Calculations on P substituting for Sb in La2AsSb (space group R-3m) (1 in 7) with DFT-r2SCAN yield a lattice parameter along the a axis of 4.480 Å, a c-axis length of 22.03 Å, a doped-site bond distance d_avg, averaged over the 6 nearest neighbours of 3.117 Å and a volumetric strain based on volume per atom of -1.558 %.

Calculations on Bi substituting for Sn in Pd3Sn2S2 (space group I213) (1 in 8) with DFT-r2SCAN (remark: doubtful: the cell may not be fully relaxed) yield a lattice parameter along the a axis of 8.245 Å and a volumetric strain based on volume per atom of 0.726 %.

With DFT-r2SCAN, we obtain for Sc12Te11BrS12 (space group Imm2) a lattice parameter along the a axis of 10.51 Å, a lattice constant b of 11.90 Å and a c-axis length of 14.78 Å.

Calculations on a Zn atom occupying an Ag lattice site (ZnAg) (next to 2 Ag, 6 Ca and 1 Sr) in ordered Sr0.25Ca0.75Ag (space group Pmm2) (substitution level 1/16) with DFT-r2SCAN yield a lattice parameter along the a axis of 4.202 Å, a lattice constant b of 4.636 Å, a c-axis length of 11.50 Å, a doped-site bond distance d_avg, averaged over the 9 nearest neighbours of 3.119 Å and a volumetric strain based on volume per atom of -0.058 %.

Calculations on Ti6VMoC4 (space group R3m) with DFT-r2SCAN yield a lattice parameter along the a axis of 6.001 Å and a c-axis length of 14.69 Å.

With DFT-r2SCAN, we obtain for Ni substituting for Co (next to 6 Co) in TiTa3Co7Cu (space group P3m1) (1 in 21) (remark: doubtful) a lattice parameter along the a axis of 4.728 Å, a c-axis length of 7.962 Å, a doped-site bond distance d_avg, averaged over the 6 nearest neighbours of 2.439 Å and a volumetric strain based on volume per atom of 0.130 %.

With rVV10, we obtain for PbSnS2 (space group P3m1) a lattice parameter along the a axis of 4.087 Å and a c-axis length of 7.660 Å.

With DFT-r2SCAN, we obtain for K4Ag2SbBi (space group Amm2) a lattice parameter along the a axis of 6.314 Å, a lattice constant b of 10.57 Å and a c-axis length of 8.396 Å.

Calculations on V3Mo (space group Fm-3m) with DFT-r2SCAN yield a lattice parameter along the a axis of 6.043 Å.

With DFT-r2SCAN, we obtain for a N atom occupying an O lattice site (NO) in NiTeO (space group P4/nmm) (with 12.5% nitrogen) a lattice parameter along the a axis of 3.760 Å, a c-axis length of 7.539 Å, a doped-site bond distance d_avg, averaged over the 4 nearest neighbours of 1.848 Å and a volumetric strain based on volume per atom of -0.735 %.

Calculations on CsCu4S3 (space group P4/mmm) with DFT-r2SCAN yield a lattice parameter along the a axis of 3.948 Å and a c-axis length of 9.690 Å. Measurements on it find a = 3.975, c = 9.689 Å (X-ray diffraction).

With DFT-PBEsol, we obtain for an Ir atom occupying a Co lattice site (IrCo) (next to 4 Mn and 8 Ni) in MnFeCo2Ni4 (space group P4/mmm) (substitution level 1/8) a lattice parameter along the a axis of 3.480 Å, a c-axis length of 7.134 Å, a doped-site bond distance d_avg, averaged over the 12 nearest neighbours of 2.523 Å and a volumetric strain based on volume per atom of 1.390 %.

With DFT-HSE06, we obtain for an Ir atom occupying an Al lattice site (IrAl) in MgAl2O4 (space group Cmcm) (substitution level 1/12) a lattice parameter along the a axis of 2.794 Å, a lattice constant b of 9.217 Å, a c-axis length of 9.403 Å, a doped-site bond distance d_avg, averaged over the 6 nearest neighbours of 2.036 Å and a volumetric strain based on volume per atom of 1.914 %.

With DFT-r2SCAN, we obtain for a La atom occupying a Sc lattice site (LaSc) in ScIrCoGa (space group F-43m) (substitution level 1/8) a lattice parameter along the a axis of 6.151 Å, a doped-site bond distance d_avg, averaged over the 8 nearest neighbours of 2.769 Å and a volumetric strain based on volume per atom of 3.060 %.

Calculations on ordered In0.875Al0.125As0.625Sb0.375 (space group Pm) with DFT-r2SCAN yield a lattice parameter along the a axis of 7.630 Å, a lattice constant b of 4.405 Å and a c-axis length of 14.58 Å.

Calculations on Zr4InC2S (space group P-6m2) with DFT-r2SCAN yield a lattice parameter along the a axis of 3.396 Å and a c-axis length of 13.60 Å.

Calculations on VGe2 (space group P6222) with DFT-r2SCAN yield a lattice parameter along the a axis of 4.778 Å, a c-axis length of 6.562 Å, a mass density of 7.534 g/cm3, an average distance from each atom to its closest neighbor of 2.584 Å and a minimum distance between any two atoms of 2.583 Å. In experiments on it, a = 4.806, c = 6.634 Å (C40 (CrSi2 type), metastable, synthesized at high pressure, X-ray powder diffraction).

Calculations on a N atom occupying an O lattice site (N(O)) (site 4 of 4) in haradaite (SrVSi2O7) (substitution level 1/28) with DFT-r2SCAN yield a lattice parameter along the a axis of 5.303 Å, a lattice constant b of 14.66 Å, a c-axis length of 7.025 Å, an average nearest-neighbor distance at the doped site of 1.688 Å and a volumetric strain based on volume per atom of 0.241 %.

With DFT-HSE06, we obtain for an As atom occupying a S lattice site (AsS) (site 1 of 3) in LiBa2GaS4 (space group P21/m) (substitution level 1/16) a lattice parameter along the a axis of 7.237 Å, a lattice constant b of 7.033 Å, a c-axis length of 8.313 Å, a doped-site bond distance d_avg, averaged over the 2 nearest neighbours of 2.533 Å and a volumetric strain based on volume per atom of 1.183 %.

Calculations on a Ru atom occupying a Rh lattice site (RuRh) in La2RhAs2 (space group P63/mmc) (substitution level 1/6) with DFT-r2SCAN yield a lattice parameter along the a axis of 4.258 Å, a c-axis length of 15.93 Å, a doped-site bond distance d_avg, averaged over the 3 nearest neighbours of 2.494 Å and a volumetric strain based on volume per atom of -0.122 %.

Calculations on RhPd14Ag (space group Amm2) with DFT-r2SCAN yield a lattice parameter along the a axis of 9.090 Å, a lattice constant b of 5.531 Å and a c-axis length of 9.589 Å.

Calculations on a K-on-Rb substitution in Cs₃RbHg₂Sn₂ (space group #6) (1/4 substitution) with DFT-r2SCAN yield a lattice parameter along the a axis of 7.037 Å, a lattice constant b of 7.182 Å, a c-axis length of 7.570 Å, a doped-site bond distance d_avg, averaged over the 15 nearest neighbours of 4.307 Å and a volumetric strain based on volume per atom of -0.612 %.

Calculations on a Hg atom occupying an Ag lattice site (HgAg) in AgNO3 (space group R-3c) (substitution level 1/6) with DFT-r2SCAN yield a lattice parameter along the a axis of 5.174 Å, a c-axis length of 17.46 Å, a doped-site bond distance d_avg, averaged over the 6 nearest neighbours of 2.616 Å and a volumetric strain based on volume per atom of 3.287 %.

With r²SCAN+rVV10, we obtain for Cl substituting for C in rhombohedral graphite (C) (space group R-3m) (6.25% Cl) (remark: doubtful: the cell's symmetry or starting geometry may have kept it from a lower structure) a lattice parameter along the a axis of 2.454 Å, a c-axis length of 12.89 Å, a doped-site bond distance d_avg, averaged over the 3 nearest neighbours of 2.531 Å and a volumetric strain based on volume per atom of 28.06 %.